First-principles data

compound, space group, case, theory, cell volume per atom [Å^3/atom], experiment
Cu2FeSSe2, P3m1, -, GGA-PBEsol, 17.5, -
Ge2Sn, P6/mmm, -, LDA, 20.7, -
Co4Ge8NiTi9, Immm, -, GGA-PBE, 14.8, -
BaClF, F-43m, 2 GPa, PET-MAD-S 1.6 (machine-learned potential), 25.9, BaClF (P4/nmm) at ambient pressure: volume = 23.25 Å³/atom (diffraction)
Cr2Hf4N7V, C2/m, -, GGA-PBEsol, 10.4, -
α-tin monoxide, P4/nmm, biaxially strained by +1.5% in the (001) plane, r2SCAN+rVV10, 17.5, "unstrained SnO (P4/nmm): volume = 18.13 Å³/atom (296 K, diffraction)"
NaInSi2O6, C2/c, -, MACE-MPA-0 (machine-learned potential), 12.1, volume = 11.59 Å³/atom (diffraction)
AlAsCd3Ni3, Pmm2, 7.5 GPa, GGA-PBEsol, 14.4, -
MoN2Ti, P-3m1, -, PET-MAD-S 1.6 (machine-learned potential), 9.9, -
ordered Ge0.625Sn0.375, P3m1, under uniaxial strain of -1.2% in the [0001] direction, GGA-PBE, 28.2, -
ordered Hf0.25Ti0.75Si2, Amm2, -, r²SCAN, 14.7, -
ordered Ge1.5Sn1.5N4, P-6, biaxially strained by +2.4% in the (0001) plane, GGA-PBE, 15.3, -